Simulation summary

crystal  symmetry  system  functional  remark  result  measured
cubic perovskite rubidium cobalt trifluoride  -  on the r2SCAN+U structure  r²SCAN+U with independent particles and G0W0's gap, where absorption reaches 1 per μm  -  calculated optical energy gap 6.93 eV  -
hexagonal Mn<sub>5</sub>Si<sub>3</sub>  -  -  HSE06+D3  -  lattice parameter along the a axis 6.983 angstrom; cell length c 4.837 angstrom  a = 6.912, c = 4.812 Å
phase II caesium nitrate  -  -  LDA  -  average volume per atom 15.6 A^3/atom  volume 17.70 Å³/atom (diffraction)
CeTe3  Cmcm  -  BLYP  it relaxed far from the starting structure  total magnetic moment per atom 0.17 Bohr magnetons per atom  -
half-Heusler TiPtSn  -  -  BLYP  -  average volume per atom 21.1 A^3/atom  volume 19.48 Å³/atom (diffraction)
cotunnite-type barium dibromide  -  -  B3LYP  -  calculated E<sub>gap</sub> 5.94 eV  -
C15 TaCo2  Fd-3m  -  rev-vdW-DF2  -  lattice parameter along the a axis 6.681 angstrom  a = 6.729 Å (β, f.c.c.)
2H-WSe2  P63/mmc  on the r2SCAN+rVV10 structure  DD-RSH-CAM with spin-orbit coupling  -  calculated E<sub>gap</sub> 1.41 eV  band gap 1.2 eV (2H, bulk, indirect)
half-Heusler HfPdSn  -  -  vdW-DF2  -  lattice parameter along the a axis 6.519 angstrom  a = 6.299 Å (diffraction)
B2 HfRu  #221  -  r²SCAN+D4  -  formation enthalpy -0.85 eV per atom  formation enthalpy -183.6 kJ/mol (calorimetry)
cubic cobalt(II,III) sulfide  #227  -  BEEF-vdW  -  lattice parameter along the a axis 9.461 angstrom  a = 9.399 Å (cubic)
ottemannite Sn2S3  Pnma  -  HSE06, corrected for spin-orbit coupling  -  calculated min. direct gap 1.70 eV  -
chalcopyrite lithium gallium ditelluride  -  -  HSEsol  -  lattice parameter along the a axis 6.304 angstrom; cell length c 11.700 angstrom  a = 6.338, c = 11.701 Å (chalcopyrite, 300 K, powder XRD)
antifluorite Na2S  Fm-3m  -  LAK  -  calculated E<sub>gap</sub> 3.41 eV  -
rock-salt lanthanum monoselenide  -  -  revPBE+D3  -  average volume per atom 27.1 A^3/atom  volume 27.60 Å³/atom (diffraction)
γ-caesium lead iodide  #62  -  r²SCAN0  -  average volume per atom 48.4 A^3/atom  volume 47.46 Å³/atom (295 K, diffraction)